Simulation summary

| crystal | space group | system | theory | remark | result | measured |
|---|---|---|---|---|---|---|
| SrCr2Ge2O8 | P-3 | - | PBE+U | - | calculated band gap on the k-point mesh, which may exceed the true gap (0 if below 0.1 eV) 2.15 eV | - |
| WO | Pm-3m, No. 221 | - | MACE-MPA-0 (machine-learned potential) | - | polycrystalline longitudinal elastic wave velocity v_l 3.988 km s⁻¹; transverse acoustic velocity v_T in polycrystalline form 1.789 km s⁻¹; Debye temperature from elastic constants 248.0 K | - |
| SnHf₂SiO₈ | Imm2, No. 44 | - | PET-OMat-S (machine-learned potential) | - | lowest zone-centre optic mode frequency (negative when imaginary) 69.24 1/cm | - |
| TiNbRh₄ | F-43m, No. 216 | - | LDA | - | DOS near E_F (about ±0.2 eV) 1.435 states/eV per atom | - |
| Bi₂Sb₂SeTe₅ | - | sheet, uniaxial Δa/a_0 = +1.5%, with a the shortest lattice vector | HSE06+D3(BJ) | - | calculated band gap 1.0 eV | - |
| Ge₂Si | I-4m2, No. 119 | - | LDA | - | m_h* (harmonic average over directions) 0.110 m_0 | - |
| MoS₃ | Imma, No. 74 | - | GGA-PBEsol | - | volumetric mass density 4.291 g/cm3; average distance from each atom to its closest neighbor 2.230 Å; lattice parameter a 6.793 Å; length of lattice vector b 7.999 Å; unit-cell parameter c 5.474 Å; average first-shell bond length around the S site 2.230 Å | - |
| zinc-blende InN | - | - | AM05 | - | atomic volume 16 Å^3/atom | InN (P63mc): volume 15.39 Å³/atom (diffraction) |
| ScNiP | F-43m | - | MACE-MPA-0 (machine-learned potential) | without LO-TO splitting | highest-frequency Γ mode without LO–TO splitting 291 1/cm | - |
| Hf₂TiMoSi₄ | Pmmm, No. 47 | - | GGA-PBE | - | maximum first-shell Si–neighbour separation r_max 3.049 Å | - |
| PbNbO3 | Pm-3m | - | GGA-PBEsol | - | E_form -2.0 eV per atom | - |
| Sb₂S₃ | R-3m, No. 166 | - | PET-MAD-S 1.6+D3(BJ) (machine-learned potential) | without LO-TO splitting | highest-frequency Γ mode without LO–TO splitting 293 1/cm | - |
| Li₄SrSe₂I₂ | P4/mmm, No. 123 | - | GGA-PBEsol | - | lattice parameter a 4.686 Å; unit-cell parameter c 11.26 Å; volumetric mass density 3.541 g/cm3; average distance from each atom to its closest neighbor 2.679 Å; shortest Se–neighbor distance in the first coordination shell 2.473 Å; maximum first-shell Se–neighbour separation r_max 2.473 Å | - |
| one-dimensional long-period superstructure PdCu3 | P4/mmm | at 4.5 GPa | r²SCAN | - | atomic volume 12 Å^3/atom | PdCu3 (P4mm) at ambient pressure: volume 12.61 Å³/atom (diffraction) |
| CdBe4S3Se2 | R3m | - | PET-MAD-S 1.6 (machine-learned potential) | - | lowest zone-centre optic mode frequency (negative when imaginary) 45.75 1/cm | - |
| AlV₃O₆ | R3, No. 146 | - | SevenNet-0 (machine-learned potential) | - | bulk modulus B_0 181 GPa | - |